crystal; space group; system; method; remark; result; experiment
orthorhombic SiGe; Fmmm, no. 69; -1.5% (001) biaxial strain, out-of-plane dimension fixed; Tersoff (force field); doubtful: it relaxed to a cell whose proportions differ from the given one's by over 8%; "energy relative to the unstrained cell 6.706 meV/atom; mean in-plane stress, positive in tension -3.280 GPa"; -
orthorhombic Zn₃CdSe₄; Amm2, no. 38; -; hybrid DFT (HSE06); -; calculated band gap 2.1 eV; Zn3CdSe4 (alloy, F-43m): band gap = 2.46 eV (film, 15 K, photoluminescence)
monoclinic RbTlPdF₃Br; Pm, no. 6; -; AM05; -; volume 23 Å³ per atom; -
orthorhombic Li₂GeSe₃; Imm2, no. 44; +2% biaxial strain parallel to (001); PBEsol+D3; -; volume 23 Å³ per atom; -
triclinic Ta₁₀MoW; P1̄, no. 2; -; hybrid DFT (HSE06); -; formation energy -0.1 eV per atom; -
In3GaSe2S2; R3m; at 6 GPa; DFT-LDA; -; calculated smallest direct gap 0.844 eV; -
orthorhombic Co₂RhNi₃Mg₆; Immm, no. 71; -; DFT (r2SCAN); -; "density 5.473 g/cm³; mean distance to the nearest neighbour 2.596 Å; lattice constant a 4.265 Å; lattice constant b 6.033 Å; lattice constant c 12.80 Å; mean distance from the Mg site to its 14 nearest neighbours 2.785 Å"; -
rhombohedral MgHgS₂; R3̄m, no. 166; -; DFT (PBEsol); without LO-TO splitting; highest zone-center phonon 382 cm⁻¹; -